Computed values

When W4V3NbZr4 in P2/m, #10 is calculated with r2SCAN+SOC, the theoretical band gap is 0.00 eV.
When Lu4Ba3O9 in R32, #155 (+2% biaxial strain in the (0001) plane) is calculated with hybrid DFT (HSE06), the theoretical band gap is 4.55 eV. Experiment gives unstrained Lu4Ba3O9 (R3) a band gap of 5.64 eV (powder, diffuse reflectance).